{"formula": "B1 strontium monoxide", "case": "+1.2% (110) biaxial strain", "xc": "HSE06 hybrid DFT", "calculated smallest direct gap [eV]": 4.876, "measured": "SrO (Fm-3m): smallest direct gap 5.79 eV (at X, at an unstated temperature, by optical measurements, on a single crystal)"}
{"formula": "orthorhombic bromine(I) chloride (BrCl)", "sg": "No. 63", "case": "-1% (100) biaxial strain", "xc": "r2SCAN+D3(BJ)", "remark": "doubtful: it relaxed to a cell whose proportions differ from the given one's by over 8%; without LO-TO splitting", "highest optical phonon frequency at Γ [cm-1]": 279}
{"formula": "HfZrN2O", "sg": "I4mm", "case": "at 12 GPa", "xc": "PET-OMat-S+D3(BJ) (machine-learned potential)", "V/N [Å3/atom]": 16.3}
{"formula": "tetragonal ordered Mg0.25Cd0.25Hg0.5Se", "sg": "No. 121", "case": "+1.6% [100] uniaxial strain", "xc": "PET-OMAD-S+D3(BJ) (machine-learned potential)", "V/N [Å3/atom]": 27.1}
{"formula": "cubic CuGaC4N4", "sg": "No. 215", "xc": "r2SCAN meta-GGA", "min. optical phonon freq. at Γ (imag. as negative) [cm-1]": 62.77, "direction-averaged optical dielectric constant": 2.784, "n∞ (orientational average)": 1.669, "double refraction (ne − no)": 0.000}
{"formula": "orthorhombic HfGeSi2O8", "sg": "No. 71", "xc": "DFT (PBEsol)", "remark": "without LO-TO splitting", "highest optical phonon frequency at Γ [cm-1]": 915}
{"formula": "monoclinic GaAl5Sb5As", "sg": "No. 8", "xc": "r2SCAN meta-GGA", "formation energy [eV atom⁻¹]": -0.30}
{"formula": "rhombohedral In3Al4As7", "sg": "No. 160", "xc": "r2SCAN meta-GGA", "min. optical phonon freq. at Γ (imag. as negative) [cm-1]": 31.37, "mean phonon thermal conductivity κph at a temperature of 300 K [W m⁻¹ K⁻¹]": 21.17, "κL perpendicular to c at 300 K [W m⁻¹ K⁻¹]": 25.51, "phonon thermal conductivity along the c-axis at 300 K [W m⁻¹ K⁻¹]": 12.48, "directionally averaged lattice thermal conductivity at 300 K without isotope scattering [W m⁻¹ K⁻¹]": 21.20}
{"formula": "tetragonal CaHgF4", "sg": "No. 123", "xc": "B3PW91", "calculated band gap Eg [eV]": 4.63}
{"formula": "monoclinic Hf3Se4Te2", "sg": "No. 12", "case": "-4.5% biaxial strain in (100), no Poisson relaxation", "xc": "rVV10", "electronic DOS in a window of about ±0.2 eV centered on the Fermi energy [states/eV per atom]": 0.203, "E(ε) − E(0) [meV per atom]": 34.82, "avg. in-plane stress (+ = tension) [GPa]": -4.924}
{"formula": "MgO", "sg": "Fm-3m", "case": "+1.5% uniaxial strain along [111]", "xc": "LC-ωPBE", "V/N [Å3/atom]": 9.3, "measured": "unstrained MgO (Fm-3m): volume 9.34 Å³/atom (diffraction)"}
{"formula": "orthorhombic barium gallate (BaGa2O4)", "sg": "No. 40", "xc": "r2SCAN+D4", "calculated band gap Eg [eV]": 3.74}
{"formula": "Hg4Se3S", "sg": "Amm2", "xc": "HSE06 hybrid DFT", "calculated band gap Eg [eV]": 0.00}
{"formula": "hexagonal GaAl2N3", "sg": "No. 186", "case": "at 8 gigapascals", "xc": "M06-SX", "calculated band gap Eg [eV]": 5.32, "measured": "GaAl2N3 (alloy, P63mc): band gap 4.87 eV (film, optical transmittance and reflectance)"}
{"formula": "Tl3SO4F", "sg": "P-43m", "case": "on the lattice of Cs3SO4F", "xc": "DSH", "calculated band gap Eg [eV]": 5.10}
{"formula": "orthorhombic Ag3Sb", "sg": "No. 59", "case": "+2.25% (010) biaxial strain", "xc": "r2SCAN meta-GGA", "V/N [Å3/atom]": 19.9, "measured": "unstrained Ag3Sb (Pmmn): volume 19.03 Å³/atom (diffraction)"}
{"formula": "orthorhombic BaSrHgSb2", "sg": "No. 36", "xc": "r2SCAN0+SOC", "V/N [Å3/atom]": 35.0}
{"formula": "MgHg2ZnSe4", "sg": "R3m", "xc": "HISS", "me* [m0]": 0.10}
{"formula": "TiO2-II", "sg": "Pbcn", "case": "-0.5% biaxial strain in the (001) plane", "xc": "r2SCAN meta-GGA", "longest Ti–neighbour distance in the first coordination sphere [Å]": 2.084, "strain perpendicular to the (001) plane [%]": 0.421}
{"formula": "orthorhombic Ti2VSi3", "sg": "No. 38", "case": "at 12 gigapascals", "xc": "r2SCAN meta-GGA", "electronic DOS in a window of about ±0.2 eV centered on the Fermi energy [states/eV per atom]": 0.517}
{"formula": "tetragonal TiSi2C3", "sg": "No. 119", "case": "+1.5% [001] uniaxial strain", "xc": "r2SCAN0", "calculated band gap Eg [eV]": 2.51}
{"formula": "tetragonal YHfRuAg", "sg": "No. 99", "xc": "r2SCAN+SOC", "formation energy [eV atom⁻¹]": -0.41}
{"formula": "rhombohedral ordered Ga0.25Al0.75As", "sg": "No. 160", "xc": "HSE06 hybrid DFT", "calculated smallest direct gap [eV]": 2.119, "measured": "Ga0.25Al0.75As (alloy, F-43m): smallest direct gap 2.42 eV (300 K, Schottky barrier photoresponse)"}
{"formula": "AlGaNP", "sg": "P1", "case": "+0.75% uniaxial strain along [100]", "xc": "r2SCAN meta-GGA", "E(ε) − E(0) [meV per atom]": 0.384, "applied uniaxial stress (σ > 0 for tension) [GPa]": 1.187}